Calculated properties

| Crystal | Symmetry | Case | experiment | Functional | Remark | Highest Γ-point phonon frequency [1/cm] |
|---|---|---|---|---|---|---|
| monoclinic ZrHfO<sub>4</sub> | Pc, No. 7 | - | - | r2SCAN meta-GGA | without LO-TO splitting | 759 |
| monoclinic NbScO<sub>4</sub> | C2/m, No. 12 | +2.4% (001) biaxial strain | - | MACE-MPA-0 (machine-learned potential) | without LO-TO splitting | 834 |
| V3B4 | Immm | +2% uniaxial strain along [100] | - | HSE06 hybrid DFT | without LO-TO splitting | 929 |
| CrNi5 | Cmmm | - | - | HSE06 hybrid DFT | doubtful; without LO-TO splitting | 305 |
| rhombohedral RhAlF<sub>6</sub> | R-3, No. 148 | - | - | r2SCAN meta-GGA | without LO-TO splitting | 658 |
| monoclinic SnKFI<sub>2</sub> | P2<sub>1</sub>/m, No. 11 | +3% (001) biaxial strain | - | SevenNet-l3i5+D3(BJ) (machine-learned potential) | doubtful: it relaxed to a cell whose proportions differ from the given one's by over 8%; without LO-TO splitting | 327 |
| orthorhombic ScSeCl | Pmmn, No. 59 | - | - | SevenNet-l3i5+D3(BJ) (machine-learned potential) | without LO-TO splitting | 302 |
| trigonal Pt<sub>3</sub>TeSe<sub>5</sub> | P3m1, No. 156 | - | - | r2SCAN+D3(BJ) | without LO-TO splitting | 226 |
| cubic Si<sub>4</sub>GeC<sub>3</sub> | P-43m, No. 215 | -0.8% (001) biaxial strain | - | PET-MAD-S 1.6 (machine-learned potential) | without LO-TO splitting | 713 |
| cubic VCo | Pm-3m, No. 221 | - | - | PET-OMat-S (machine-learned potential) | without LO-TO splitting | 220 |
| trigonal SnPb<sub>2</sub>Se<sub>2</sub>Te | P3m1, No. 156 | - | - | MACE-MPA-0 (machine-learned potential) | without LO-TO splitting | 159 |
| hexagonal AuNaTe | P6<sub>3</sub>mc, No. 186 | - | - | GGA-PBEsol | without LO-TO splitting | 146 |
| ZrN2O6F2 | P-3m1 | - | - | r2SCAN+D3(BJ) | without LO-TO splitting | 1123 |
| orthorhombic HgCd<sub>2</sub>S<sub>2</sub>Te | Imm2, No. 44 | - | - | DFT-LDA | without LO-TO splitting | 286 |
| cubic HgMg<sub>3</sub>Te<sub>4</sub> | P-43m, No. 215 | +3% axial strain in the [001] direction | - | GGA-PBEsol | without LO-TO splitting | 267 |
| CaPd3ZnAl | P2/m | on the lattice of CaNi3ZnAl | - | GGA-PBEsol | without LO-TO splitting | 432 |
| trigonal WHfN | P31m, No. 157 | - | - | MACE-MPA-0 (machine-learned potential) | without LO-TO splitting | 432 |
| Sc6AlN7 | R-3 | - | - | GGA-PBEsol | without LO-TO splitting | 615 |
| NiAs-type CuSn | - | (10-10) in-plane biaxial strain of +2.4%, no out-of-plane cell relaxation | - | HSE06 hybrid DFT | without LO-TO splitting | 195 |
| Cr3Si-type SnMo<sub>3</sub> | - | -3% (001) biaxial strain | - | CHGNet 0.3.0 (machine-learned potential) | without LO-TO splitting | 198 |
| CsLiZnF6 | P312 | +1.5% shear strain between [11-20] and [1-100] | - | r2SCAN meta-GGA | without LO-TO splitting | 490 |
| rhombohedral Ga<sub>2</sub>CaAs<sub>2</sub>O<sub>7</sub> | R32, No. 155 | - | - | MACE-MPA-0 (machine-learned potential) | without LO-TO splitting | 879 |
| cubic BAs | - | +3% strain along [001], no Poisson relaxation | unstrained BAs (zinc blende, F-43m): highest zone-centre phonon 698 cm⁻¹ (single crystal, 294 K, Raman spectroscopy) | GFN1-xTB (tight binding) | without LO-TO splitting | 676 |
| cubic InCuNiTi | F-43m, No. 216 | - | - | PET-OMat-S (machine-learned potential) | without LO-TO splitting | 218 |